| compound | symmetry | case | theory | remark | result | experiment |
|---|---|---|---|---|---|---|
| Pt4Bi7Sb | R3 | ε_biax = -0.8% in the (0001) plane | GGA-PBEsol | - | cell parameter a 9.318 Å; lattice constant c 11.87 Å; ρ_calc 13.20 g/cc; mean nearest-neighbor separation 2.729 Å; shortest Sb–X distance (X in the first shell) 2.667 Å; first-shell Sb bond distance (max.) 2.986 Å | - |
| VNiSi | F-43m | on the lattice of TaNiSi | GGA-PBE | - | elastic modulus C12 76.14 GPa; elastic modulus C44 71.39 GPa; maximum local spin moment 0.925 Bohr magnetons; Hill-averaged Poisson ratio 0.267; longitudinal wave velocity of the polycrystalline aggregate 5.969 km s⁻¹; aggregate shear-wave velocity VS 3.365 km s⁻¹ | - |
| In8Se5S3 | Pm | - | PET-OMat-S+D3(BJ) (machine-learned potential) | - | ΔEf -0.53 eV atom⁻¹ | - |
| L12 ScAl3 | Pm-3m | - | optB86b-vdW | - | electronic DOS in a window of about ±0.2 eV centered on the Fermi energy 0.316 states/eV per atom; Voigt–Reuss–Hill shear modulus 69.86 GPa; E_VRH 165.8 GPa; elastic modulus C11 179.6 GPa; elastic modulus C12 42.60 GPa; elastic modulus C44 70.77 GPa | shear modulus 68 GPa, Young's modulus 166 GPa (295 K) |
| Mn2CoPd | P4/mmm | uniaxial strain ε = -1% along [001] | GGA-PBEsol | - | cell parameter a 2.935 Å; lattice constant c 5.943 Å; ρ_calc 8.930 g/cc; mean nearest-neighbor separation 2.518 Å; shortest Co–X distance (X in the first shell) 2.481 Å; first-shell Co bond distance (max.) 2.481 Å | - |
| molybdenum diselenide (MoSe2) | - | free-standing 2D crystal | GGA-PBEsol | - | mean nearest-neighbor separation 2.515 Å; out-of-plane distance between the outermost atoms 3.329 Å; cell parameter a 3.267 Å; average distance from the Se site to its 3 nearest neighbors 2.515 Å | - |
| zinc telluride (ZnTe) | P63mc | uniaxial strain ε = -0.75% along [11-20] | Stillinger-Weber (force field) | - | energy relative to the unstrained structure 0.271 meV atom⁻¹; tension-positive uniaxial stress -0.407 GPa | - |
| SbGa2P2As | Imm2 | - | revPBE | - | volume 26.2 Å3/atom | - |
| Ag2TaNbO6 | R3 | - | GGA-PBE | - | CBM effective mass 0.62 mₑ | - |
| α-lead(II) oxide | - | - | r²SCAN+rVV10 | - | ΔEf -1.28 eV atom⁻¹ | formation enthalpy -219.4 kJ/mol, or -1.137 eV/atom (298 K, Kubaschewski thermochemical tables) |
| Sr2ZrRuO6 | P4/mmm | -0.5% uniaxial strain along [001] | GGA-PBEsol | doubtful | net magnetic moment μ 0.05 μ_B/atom | - |
| HfCo2PdSi4 | Pm | - | SevenNet-0 (machine-learned potential) | - | ΔEf -0.50 eV atom⁻¹ | - |
| bcc indium | - | - | GGA-PBE | - | volume 27.9 Å3/atom | In (I4/mmm): volume 26.14 Å³/atom (diffraction) |
| Bi2Te2Se | R-3m | - | DFT-LDA | - | volume 31.5 Å3/atom | - |
| CuAlC2O6 | R-3 | +0.75% biaxial strain in the (0001) plane | MACE-MPA-0 (machine-learned potential) | without LO-TO splitting | top zone-centre optical mode 1348 1/cm | - |
| B2 ScCd | Pm-3m | - | RPBE | - | electronic DOS in a window of about ±0.2 eV centered on the Fermi energy 1.079 states/eV per atom; mean Fermi velocity ⟨vF⟩ 3.352 10⁵ m/s; Voigt–Reuss–Hill shear modulus 33.93 GPa; E_VRH 86.55 GPa; elastic modulus C11 85.10 GPa; elastic modulus C12 53.75 GPa | - |